With BEEF-vdW, we obtain for a W atom occupying a vanadium lattice site (W_V) in V2Pd9Al [P4/mmm, No. 123] (substitution level 1/8) (remark: doubtful: it includes the strain energy of another functional's geometry) a substitution energy of 0.81 eV.

Calculations on a neutral C interstitial in Pd9AgSn2 [P4/mmm] (24-atom cell) with HSE yield a density of states within about 0.4 eV of the Fermi level of 0.305 states/eV per atom.

With LDA, we obtain for CaPdCuGa2(100) surface [I-4m2, No. 119] (8.5 Å thick layer) (remark: doubtful) a density of states within about 0.2 eV of the Fermi level of 0.433 states/eV per atom.

Calculations on ordered CaSi0.5Ge0.5O3 [Fm-3m, No. 225] with HISS yield a bulk modulus of 242 GPa.

With r²SCAN, we obtain for BaGa2Si2 [Cmcm, No. 63] a lattice constant a of 4.281 Å, a lattice constant b of 10.74 Å, a lattice constant c of 9.972 Å, a density of 4.821 g/cm³, a mean distance to the nearest neighbour of 2.630 Å and a shortest distance between two atoms of 2.413 Å.

With r²SCAN, we obtain for Ta2Pd4Au3 [C2/m, No. 12] a volume of 16.0 Å³/atom.

With r²SCAN-L, we obtain for Sn substituting for Sb (site 3 of 3) in In2AsSb [Pm] (1 in 6) (remark: doubtful: it includes the strain energy of another functional's geometry) a substitution energy of 0.91 eV.

With HSE12s, we obtain for Na2PtTe2(100) surface [Cmc2_1, No. 36] (7.8 Å thick layer) a calculated band gap of 1.67 eV.

With HSE, we obtain for a neutral missing Ga atom (VGa) (site 3 of 3) in ordered Ga0.75Al0.25As0.875Sb0.125 [Pmm2, No. 25] (calculated in a cell of 32 atoms) a calculated widest gap near the Fermi level of 0.764 eV and a calculated gap between filled and empty levels of 0.000 eV.

Calculations on ordered Hg0.25Zn0.75Se [Pmn2_1, No. 31] with r²SCAN yield a lattice constant a of 8.168 Å, a lattice constant b of 7.071 Å and a lattice constant c of 6.719 Å.

As measured, CaGeO3 (P-1) has a formation enthalpy of -2.6642 eV/atom (triclinic, 298 K). With AM05, we obtain for CaGeO3 wollastonite [P-1, No. 2] (remark: doubtful: it includes the strain energy of another functional's geometry) a formation energy of -2.35 eV/atom.

Calculations on V2Cr3 [I4/mmm, No. 139] with SCAN+rVV10 yield a density of states within about 0.4 eV of the Fermi level of 0.740 states/eV per atom.

With r²SCAN, we obtain for La6PdPt3Ge4 [C2, No. 5] a density of 8.459 g/cm³, a mean distance to the nearest neighbour of 2.800 Å, a lattice constant a of 6.186 Å, a lattice constant b of 18.63 Å, a lattice constant c of 6.186 Å and a β of the conventional cell of 90.97 °.

With r²SCAN, we obtain for Cu2CdSiTe3S [Pc] a mean electron effective mass of 0.13 m_e.

With HSE, we obtain for TiNb2Ru3(10-10) surface [P-3m1, No. 164] (11.4 Å thick layer) (remark: doubtful: it includes the strain energy of another functional's geometry) a surface energy of 2.40 J/m2.

As measured, Ni2CuSn (Fm-3m) has a volume of 13.05 Å³/atom (diffraction). Calculations on Ni2CuSn [Pmmm, No. 47] with HSEsol+SOC yield a volume of 12.6 Å³/atom.

Calculations on Pb substituting for In (site 2 of 4) in In4Au3SnBi [P3m1] (1 in 16) with LDA (remark: doubtful: it includes the strain energy of another functional's geometry) yield a substitution energy of 0.34 eV.

Calculations on a Ga atom occupying a B lattice site (GaB) in Mg2Ir5B2As [P4/mbm, No. 127] (substitution level 1/12) with MS-B86bl yield a density of states within about 0.4 eV of the Fermi level of 0.285 states/eV per atom.

Calculations on Cu21Si2Ge [Immm, No. 71] with PET-MAD-S 1.6 (machine-learned potential) yield a shear modulus (Hill average) of 54.24 GPa, a Young's modulus (Hill average) of 143.7 GPa, a highest zone-centre vibration of the computed cell of 274.6 cm⁻¹, an energy of mixing from Cu7Si and Cu7Ge in the Fm-3m structure of -0.489 meV/atom, a Poisson's ratio (Hill average) of 0.325 and a longitudinal speed of sound in a polycrystal of 4.907 km/s.

Calculations on NaBC [P-6m2] with r²SCAN yield a volume of 9.5 Å³/atom.

Calculations on Si substituting for Bi in La3CoBi [R-3m] (1 in 7) with PET-OMat-S (machine-learned potential) yield a substitution energy of 1.44 eV.

With r²SCAN, we obtain for the neutral Y self-interstitial (Y_i) in Y4FeGa12 [Im-3m, No. 229] (calculated in a cell of 34 atoms) (remark: doubtful) a net spin moment of the cell of 3.28 μB.

Calculations on a W atom occupying a Sn lattice site (WSn) in kesterite-type Cu2ZnSnS4 (substitution level 1/4) with vdW-DF2 (remark: doubtful: the k-mesh, or the interpolation on it, may be too coarse) yield a net spin moment of the cell of 1.925 μB.

Calculations on OsCl4 [Cmmm] with GGA-PBEsol yield a largest spin moment on one atom of 1.302 μB.

Calculations on the neutral Ba self-interstitial (Ba_i) in Ba3In2O5Se [P4/mmm, No. 123] (33-atom cell, chemical potentials of the pure elements) with PET-OMAD-S+D3(BJ) (machine-learned potential) yield a formation energy of 3.50 eV.

Calculations on a neutral Sc vacancy (next to 4 Pt and 12 Zn) in Sc3Pt2Zn9 [C2/m] (28-atom cell, from the pure elements) with PET-MAD-S 1.6 (machine-learned potential) yield a formation energy of 2.56 eV.

With HSE, we obtain for Ag2Zn2TeO6(010) surface [C2/m, No. 12] (4.6 Å thick layer) a calculated band gap of 2.60 eV.

Calculations on the (001) surface of Ti2TaNb3 [P-1] (13.8 Å film) with HSE yield a density of states within about 0.2 eV of the Fermi level of 1.089 states/eV per atom.

With rVV10, we obtain for a Nb atom occupying a W lattice site (NbW) (next to 3 Se and 3 Te) in TaW3Se6Te2 [P-6m2, No. 187] (substitution level 1/9) a density of states within about 0.4 eV of the Fermi level of 0.375 states/eV per atom.

Calculations on Mg8SbAs3N2 [Amm2, No. 38] with vdW-DF3-opt2 (remark: doubtful: it includes the strain energy of another functional's geometry) yield an energy of mixing from Mg4Sb2N and Mg4As2N in the I4/mmm structure of 11.14 meV/atom.

With GGA-PBEsol, we obtain for In2GaP2Sb(100) surface [I-4m2, No. 119] (10.5 Å thick layer) an electron affinity of 4.22 eV.

With r²SCAN, we obtain for PtSO4 [Cmcm, No. 63] a volume of 11.6 Å³/atom.